Computed values

FeAl6Ge2 in P-62m, (10-10) surface, 5.8 Å film; PBEsol; electronic DOS in a window of about ±0.2 eV centered on the Fermi energy 0.420 states/eV per atom
rock-salt CsCl in Fm-3m, no. 225; PBEsol; lattice parameter a 6.889 Å; crystallographic density D_x 3.420 g/cm^3; mean NN distance 3.445 Å; average bond length from Cl to its 6 closest atoms 3.445 Å [expt.: a = 6.94 Å (β, NaCl type), density = 3.23 g/cm³ (halite type, high-temperature phase)]
BaCu₂GaS₄ in I-42m, no. 121; PET-OMAD-S (machine-learned potential); mean atomic volume 20.5 Å³ per atom
rutile GeO2 in P42/mnm, Br substituting for O, 1 in 16; r²SCAN; substitution energy 7.39 eV
SnSi₆C in Cm, no. 8, (010) surface, 7.3 Å thick; TPSS (remark: doubtful: it includes the strain energy of another functional's geometry); γ_surf 0.94 J/m^2
ZrFeGa₅ in P4/mmm, no. 123, neutral Ga vacancy (12-fold site), vs. pure elements, 28 atoms/cell; PBEsol; energy of formation 1.02 eV
In₄Ga₂AsSb₅ in P3m1, no. 156, neutral In vacancy (site 3 of 4), 36-atom supercell; r²SCAN; average outward displacement of the defect's nearest neighbors -0.478 Å; max. displacement of host atoms 0.504 Å
BaRh₆Ge₄ in P-6m2, no. 187, neutral Rh vacancy (12-fold site), 33-atom supercell; r²SCAN; electronic DOS in a window of about ±0.4 eV centered on the Fermi energy 0.388 states/eV per atom
ZnAl₂O₄ spinel; HSE06; lattice parameter a 8.081 Å [expt.: a = 8.088 Å (spinel, 298 K)]
BaYMnS₄ in P2₁/m, no. 11, Cs incorporated on the Ba sublattice, 1 of 4 replaced; r²SCAN; electronic DOS in a window of about ±0.4 eV centered on the Fermi energy 0.255 states/eV per atom; spin polarisation near the Fermi level 99.79 %; total magnetization of the cell 15 μB; maximum site-projected spin moment 3.524 μB
NbMoS₂Se₂ in Cm, no. 8, free-standing 2D crystal, 1 layer thick; r2SCAN+D3(BJ); electronic DOS in a window of about ±0.2 eV centered on the Fermi energy 0.497 states/eV per atom
Ti₆NO in R-3, no. 148, neutral N vacancy, 32-atom supercell; r²SCAN; electronic DOS in a window of about ±0.4 eV centered on the Fermi energy 0.668 states/eV per atom
Zr₅Te₄ in I4/m, no. 87, vanadium incorporated on the Zr sublattice (12-fold site), 1 of 15 replaced; MS1; electronic DOS in a window of about ±0.4 eV centered on the Fermi energy 0.591 states/eV per atom
CaAgCuSi₂ in I-4m2, no. 119, (100) surface, 6.2 Å thick; SCAN+rVV10; electronic DOS in a window of about ±0.2 eV centered on the Fermi energy 0.308 states/eV per atom
In₆PSb₅ in Cm, no. 8, neutral P-on-Sb antisite (site 2 of 5), 36-atom supercell; HSE06; calculated highest occupied to lowest unoccupied eigenvalue gap 0.020 eV
ZnSiO₃ in Ibam, no. 72; PBEsol (remark: doubtful: the cells may differ in a second way, such as a distortion that only some of them made, so their differences needn't come from the stated change); mean atomic volume 14.1 Å³ per atom [expt.: ZnSiO3 (C2/c): volume = 11.05 Å³/atom (diffraction)]